{"formula": "MgBeSbH", "sg": "P3m1", "xc": "MACE-MPA-0 (machine-learned potential)", "remark": "without LO-TO splitting", "highest-frequency Γ mode without LO–TO splitting [cm⁻¹]": 1634}
{"formula": "Rb2ZrCl2I4", "sg": "C2/m", "xc": "GGA-PBEsol", "remark": "without LO-TO splitting", "highest-frequency Γ mode without LO–TO splitting [cm⁻¹]": 309}
{"formula": "YInGa2N4", "sg": "I-4", "case": "-3.6% biaxial strain in the (001) plane, other dimensions held", "xc": "GGA-PBEsol", "remark": "without LO-TO splitting", "highest-frequency Γ mode without LO–TO splitting [cm⁻¹]": 697}
{"formula": "B20 PtAl", "sg": "P213", "case": "+3.6% uniaxial strain along [111]", "xc": "MEAM (force field)", "remark": "without LO-TO splitting", "highest-frequency Γ mode without LO–TO splitting [cm⁻¹]": 446}
{"formula": "In4AlAs5", "sg": "I-4", "xc": "GGA-PBEsol", "remark": "without LO-TO splitting", "highest-frequency Γ mode without LO–TO splitting [cm⁻¹]": 330}
{"formula": "InGa5NPAs4", "sg": "Pmm2", "xc": "MACE-MPA-0 (machine-learned potential)", "remark": "without LO-TO splitting", "highest-frequency Γ mode without LO–TO splitting [cm⁻¹]": 479}
{"formula": "Mg2Y2CuAu3", "sg": "I4mm", "xc": "HSE", "remark": "without LO-TO splitting", "highest-frequency Γ mode without LO–TO splitting [cm⁻¹]": 234}
{"formula": "MgGeO3 ilmenite", "case": "+1.5% biaxial strain in the (10-10) plane", "xc": "rigid-ion Morse (force field)", "remark": "without LO-TO splitting", "highest-frequency Γ mode without LO–TO splitting [cm⁻¹]": 846, "observed": "unstrained MgGeO3 (R-3): highest zone-centre phonon = 719 cm⁻¹ (powder, 293 K, Raman spectroscopy)"}
{"formula": "W2GaC", "sg": "P63/mmc", "case": "at 1.5 GPa", "xc": "HSE12", "remark": "without LO-TO splitting", "highest-frequency Γ mode without LO–TO splitting [cm⁻¹]": 668}
{"formula": "BaPb3Se4", "sg": "Cmmm", "xc": "GGA-PBEsol", "remark": "without LO-TO splitting", "highest-frequency Γ mode without LO–TO splitting [cm⁻¹]": 151}
{"formula": "VMnZn", "sg": "I4mm", "xc": "HSE", "remark": "without LO-TO splitting", "highest-frequency Γ mode without LO–TO splitting [cm⁻¹]": 349}
{"formula": "Cu2CrS4", "sg": "P-42m", "case": "+2% biaxial strain in the (001) plane", "xc": "rVV10", "remark": "without LO-TO splitting", "highest-frequency Γ mode without LO–TO splitting [cm⁻¹]": 445}